Task: estimate the PBE0 result for In2SiO5 in C2/c.
Answer: calculated smallest direct gap 4.27 eV, calculated fundamental gap including spin–orbit effects 4.24 eV, volumetric mass density 5.63 g/cm³ and energy above the convex hull of competing phases 17 meV/atom

Q: What does DFT-HSE06 give for Gd5C2Cl9 in P21/c?
A: The calculated smallest direct gap is 1.31 eV.

Q: What does DFT-HSE06 give for Bi2SeS2 in R-3m?
A: The calculated smallest direct gap is 1.41 eV.

Q: What does DFT-HSE06 give for Ba2Zn2Sb2O in P63/mmc?
A: The calculated smallest direct gap is 1.38 eV.

Q: What does DFT-HSE06 give for Al2TeO6 in P42/mnm?
A: The calculated smallest direct gap is 4.23 eV and the calculated fundamental gap including spin–orbit effects is 4.24 eV.

Task: estimate the DFT-HSE06 result for InS in P63/mmc.
Answer: calculated smallest direct gap 1.70 eV and calculated fundamental gap including spin–orbit effects 1.70 eV
In experiments on InS (Pnnm), the smallest direct gap is 2.44 eV (single crystal, 300 K, optical measurements) and the band gap is 1.9 eV (single crystal, 300 K, optical measurements).

Task: estimate the DFT-HSE06 result for La3CuGeSe7 in P63.
Answer: calculated smallest direct gap 2.22 eV
When it is measured, the band gap is 2.0 eV (hexagonal, approximate value).

Task: estimate the DFT-HSE06 result for double perovskite Sr2NdTaO6 (remark: 4f levels left out).
Answer: calculated smallest direct gap 5.44 eV and calculated fundamental gap including spin–orbit effects 5.23 eV